Task: estimate the r2SCAN-L result for NiAgIn4 (No. 123) (at 6 GPa).
Answer: volume 20.6 Å³/atom

Task: estimate the PBEsol result for ScAgTe2 (No. 164).
Answer: volume 25.1 Å³/atom

Task: estimate the r2SCAN result for LuZrTi4Co6 (I4/mmm).
Answer: volume 14.5 Å³/atom

Q: What does HSE06 give for YLu3Al4 (No. 229)?
A: The volume is 22.1 Å³/atom.

Q: What does PET-OMat-S (machine-learned potential) give for Pt2PdGe (No. 69)?
A: The volume is 15.5 Å³/atom.

In experiments on HgWO4 (C2/c), the volume is 13.47 Å³/atom (295 K, diffraction).
Task: estimate the r2SCAN+D3(BJ) result for mercury tungstate (No. 15).
Answer: volume 13.5 Å³/atom

Task: estimate the r2SCAN result for PdPt (No. 12).
Answer: volume 15.1 Å³/atom

Task: estimate the SG4 result for In3Al2AsSb4 (No. 160).
Answer: volume 30.9 Å³/atom

Q: What does PBEsol give for HfTi2InB (No. 123)?
A: The volume is 16.8 Å³/atom.

Task: estimate the rev-vdW-DF2 result for Ge3PbC4 (No. 187).
Answer: volume 17.6 Å³/atom

Q: What does r2SCAN give for W3Te4 (No. 176) (-3% uniaxial strain along [1-100])?
A: The volume is 24.2 Å³/atom.

Q: What does r2SCAN give for MgSe (Pmmn)?
A: The volume is 28.0 Å³/atom.

Task: estimate the TM result for BaFe2Sb2 (No. 139) (remark: not the ground state).
Answer: volume 23.1 Å³/atom

Q: What does r2SCAN give for Na2LiAu3C6 (No. 155)?
A: The volume is 19.3 Å³/atom.

Task: estimate the PBEsol result for Pb5SSe2Te2 (R3m).
Answer: volume 29.7 Å³/atom

Task: estimate the r2SCAN result for PdRhIn2 (No. 225).
Answer: volume 16.9 Å³/atom

Task: estimate the SevenNet-0 (machine-learned potential) result for RbTcF6 (No. 225).
Answer: volume 26.7 Å³/atom

In the lab, unstrained CaF2 (Fm-3m) shows a volume of 13.50 Å³/atom (100 K, diffraction).
Q: What does WC give for calcium fluoride (No. 225) (-2% uniaxial strain along [110])?
A: The volume is 13.2 Å³/atom.

Task: estimate the PBEsol result for BaCaAg4S4 (No. 12).
Answer: volume 21.4 Å³/atom

Q: What does r2SCAN+rVV10+SOC give for In2Ga2Se3Te (No. 160)?
A: The volume is 28.4 Å³/atom.

In the lab, unstrained VRu (Pm-3m) shows a volume of 13.37 Å³/atom (diffraction).
Task: estimate the LDA result for B2 VRu (No. 221) (-1.5% biaxial strain in the (110) plane).
Answer: volume 12.8 Å³/atom

Task: estimate the PBEsol result for YSeO3F (No. 11) (-1.5% uniaxial strain along [100]).
Answer: volume 16.4 Å³/atom

Q: What does PBEsol give for Na4H2O2BrCl (No. 6) (-1% uniaxial strain along [010])?
A: The volume is 15.7 Å³/atom.

Q: What does BEEF-vdW give for YPt3P (No. 107)?
A: The volume is 17.8 Å³/atom.